Computed values

## Cu₂Ti₂VZr₃ (C2)
PET-OMat-S (machine-learned potential) results
VRH shear modulus G: 43.68 GPa
modulus of elasticity (Hill average): 114.5 GPa
Poisson's ratio (Voigt–Reuss–Hill average): 0.311
polycrystalline longitudinal sound velocity: 4.947 km s⁻¹
transverse wave speed cT in a polycrystalline solid: 2.592 km s⁻¹
Debye temperature from elastic constants: 332.6 K

## Mg2SnSiN4 (I-42m), at 4.5 GPa
HSE06 hybrid DFT results
volumetric change: -2.499 %

## Mg₂Se₃Te₂Zn₃ (Cm)
PET-OMAD-S+D3(BJ) (machine-learned potential) results
mean atomic volume: 25.3 Å^3/atom

## C₁₃H₆F₃I₂N (P2₁2₁2₁)
HSE06+D3 results
remark: doubtful
mh* (harmonic average over directions): 5.273 mₑ

## C₃Te₂ (Cmce), at 2 GPa
optPBE-vdW results
mean atomic volume: 22.6 Å^3/atom

## LiO₆Pb₂Ti (I4/m)
r2SCAN+rVV10 results
remark: doubtful: it includes the strain energy of another functional's geometry
formation energy from the elements: -1.77 eV per atom

## SrNi2Ga2 (I4/mmm)
SevenNet-0 (machine-learned potential) results
remark: without LO-TO splitting
highest-frequency Γ mode without LO–TO splitting: 235 1/cm

## Ge₅Rh₁₀Sn (Pm)
PET-OMAD-S (machine-learned potential) results
mean atomic volume: 14.1 Å^3/atom

## Ni₅Pt₃Sn₄Zr₄ (P4̄3m)
DFT (PBEsol) results
electronic DOS in a window of about ±0.4 eV centered on the Fermi energy: 0.591 states/eV per atom

## AlC₂GeNb₄ (P6̄m2)
DFT (PBEsol) results
lowest zone-center optical phonon frequency (negative if imaginary): 91.67 1/cm

## Ba2Mg2As2O (I4/mmm)
DFT (PBEsol) results
remark: doubtful: the gap is so narrow that the bands may be inverted
me*: 0.13 mₑ

## As₂CsMg₄Sb (P4/mmm)
DFT (PBEsol) results
Debye temperature from elastic constants: 227.1 K

## Al₅B₂N₈Y (P3m1)
HSE06 hybrid DFT results
formation energy from the elements: -1.08 eV per atom

## LaNa₂Te₄Y (P2/m)
vdW-DF-C09 results
calculated minimum direct band gap: 1.231 eV

## AlMo₈NiTi₂ (P1̄), at 9 GPa
DFT (PBEsol) results
electronic DOS in a window of about ±0.4 eV centered on the Fermi energy: 0.936 states/eV per atom

## Cu₃Mn₂Zr (P4/mmm)
r2SCAN meta-GGA results
electronic DOS in a window of about ±0.4 eV centered on the Fermi energy: 0.758 states/eV per atom
spin polarisation of the electronic states near the Fermi level: 2.08 %
maximum spin magnetic moment on a single atom: 3.752 μB

## alpha-BMo, +2% [001] uniaxial strain
HSE06 hybrid DFT results
electronic DOS in a window of about ±0.2 eV centered on the Fermi energy: 0.267 states/eV per atom
ΔE vs. the undeformed cell: 6.225 meV per atom
uniaxial stress (+ tensile, − compressive): 9.777 GPa

## Zn4SSeTe2 (I-42m)
PBE0 results
strong optical absorption onset E_onset at 10 μm⁻¹: 3.927 eV
reflectance at 589 nm: 21.15 %
RI at 589 nm: 2.703
extinction coefficient at 589 nm: 0.000
RI at 193 nm: 3.679
extinction coefficient at 193 nm: 2.489

## AlPdPt₂ (P4/mmm)
EAM (force field) results
VRH shear modulus G: 58.70 GPa
modulus of elasticity (Hill average): 162.3 GPa
elastic tensor component C11: 285.4 GPa
elastic tensor component C12: 202.5 GPa
elastic tensor component C13: 202.6 GPa
elastic tensor component C33: 278.6 GPa

## Ag (Im-3m), +3.6% uniaxial strain along [001]
OFR2 results
mean atomic volume: 16.8 Å^3/atom
experiment: unstrained Ag (Fm-3m): volume 17.06 Å³/atom (diffraction)

## SiS2 (Fd-3m)
AM05 results
mean atomic volume: 38.6 Å^3/atom
experiment: SiS2 (I-42d): volume 21.34 Å³/atom (diffraction)

## AuSb₂Si₄ (C2/m), (001) plane strained biaxially by -1%
mBEEF results
electronic DOS in a window of about ±0.2 eV centered on the Fermi energy: 0.276 states/eV per atom

## NbAl8 (I4/mmm)
optPBE-vdW results
calculated VBM–CBM gap: 0.00 eV

## Cd₃SSe₂ (P3m1)
HSE06 hybrid DFT results
me*: 0.13 mₑ

## Ba₂F₆Fe (I4/mmm)
r2SCAN meta-GGA results
density ρ: 5.385 g/cc
mean nearest-neighbour (NN) spacing: 2.271 Å
unit-cell edge length a: 4.215 Å
lattice parameter c: 15.43 Å
average distance from the Fe site to its 6 nearest neighbors: 2.049 Å

## GaVZn (P6₃/mmc)
PBEsol+SOC results
magnetic moment: 0.35 μB per atom

## NbS₆TiV (R3), fixed VHfNbS₆ cell
rev-vdW-DF2 results
magnetic moment: 0.18 μB per atom

## Ti4GaS8 (F-43m)
HSE06 hybrid DFT results
electronic DOS in a window of about ±0.4 eV centered on the Fermi energy: 0.406 states/eV per atom

## AsNi₅V (P4/mmm)
r2SCAN meta-GGA results
formation energy from the elements: -0.18 eV per atom

## Cs₂H₆MnNa (P3̄m1), parallel spin alignment
AM05 results
maximum spin magnetic moment on a single atom: 1.595 μB

## In₅La₄S₁₃ (Pbam)
HSE06 hybrid DFT results
remark: doubtful: it includes the strain energy of another functional's geometry
formation energy from the elements: -1.44 eV per atom

## wurtzite CdS (P63mc), +4.5% shear strain between [0001] and [11-20]
SevenNet-0 (machine-learned potential) results
ΔE vs. the undeformed cell: 2.010 meV per atom
shearing stress (τ): 0.569 GPa